C20H22N2O (P1): calculated and measured properties

Volume
- calculated, r2SCAN+rVV10: 9 Å³/atom
- experiment: 9.68 Å³/atom (296 K, diffraction)